ordered Cd₀.₂₅Zn₀.₇₅Se (Pm) / evGW@r2SCAN / calculated minimum direct band gap 2.511 eV [measured: Cd0.25Zn0.75Se (alloy, F-43m): band gap 2.46 eV (film, 15 K, photoluminescence)]
rhodium nickel antimonide Rh₂NiSb (I4/mmm) / PBEsol+SOC / density of states N(E) averaged over approximately EF ± 0.2 eV 1.191 states/eV per atom / maximum spin magnetic moment on a single atom 0.224 μ_B / maximum magnitude of the site-projected orbital moment 0.017 μ_B
Tl₂PtBr₅Cl (I4mm) / WC / volume per atom 27 A^3/atom
Cd₆S₅Se (C222) / Stillinger-Weber (force field) / Voigt–Reuss–Hill shear modulus 39.63 GPa / VRH Young's modulus 97.35 GPa / Poisson's ratio (Voigt–Reuss–Hill average) 0.228 / polycrystalline P-wave velocity 4.745 km/s / speed of sound (shear waves, polycrystal) 2.816 km/s / elastic Debye temperature θD 316.2 K
intermetallic CaCd₂La (Fm3̄m) / HSE06 (remark: doubtful: it includes the strain energy of another functional's geometry) / formation enthalpy -0.4 eV per atom
intermetallic Mg₄Pd₃In (P4/mmm) / PET-OMAD-S (machine-learned potential) (remark: doubtful: it relaxed to a cell whose proportions differ from the given one's by over 8%) / Voigt–Reuss–Hill shear modulus 28.89 GPa / VRH Young's modulus 77.54 GPa / stiffness matrix element C11 124.5 GPa / stiffness matrix element C12 46.71 GPa / stiffness matrix element C13 76.74 GPa / stiffness matrix element C33 87.23 GPa
Pb₂Cd₃S₃Te₂ (R3m) / PBEsol / volume per atom 32 A^3/atom
titanium gallium silicide Ti₄GaSi (I422) / HSEsol+SOC / volume per atom 15 A^3/atom
intermetallic Zn₃Al (Cmmm) / HSE06 (remark: doubtful: it relaxed to a cell whose proportions differ from the given one's by over 8%; without LO-TO splitting) / top zone-centre optical mode 242 cm-1
ordered Ba₀.₅Ca₀.₅ZnGe (P3̄m1) / r2SCAN / lowest zone-center optical phonon frequency (negative if imaginary) 75.18 cm-1
Al₄NP₂As (Pmm2) / PBEsol / formation enthalpy -0.6 eV per atom
wurtzite CdTe (P63mc), +0.75% biaxial strain in the (11-20) plane / Stillinger-Weber (force field) / volume per atom 35 A^3/atom [measured: unstrained CdTe (F-43m): volume 34.01 Å³/atom (diffraction)]
ordered NbSe₀.₅S₁.₅ (Cm) / r2SCAN+D3(BJ)-ATM / formation enthalpy -1.2 eV per atom
beta-FeB (Pnma) / r2SCAN / calculated band gap 0.0 eV [measured: band gap 0 eV (a metal, no gap)]
Rb₂SeSO₅ (P1) / PBEsol / Voigt–Reuss–Hill shear modulus 6.36 GPa / VRH Young's modulus 16.78 GPa / Poisson's ratio (Voigt–Reuss–Hill average) 0.320 / polycrystalline P-wave velocity 2.740 km/s / speed of sound (shear waves, polycrystal) 1.409 km/s
intermetallic YNi₃Al₄ (Im3̄m) / r2SCAN / volumetric mass density 5.203 g/cm3 / average distance from each atom to its closest neighbor 2.684 Å / lattice parameter a 6.197 Å / mean nearest-neighbour (NN) distance of yttrium for a coordination number of 8 2.684 Å / mean nearest-neighbour (NN) distance of nickel for a coordination number of 8 2.684 Å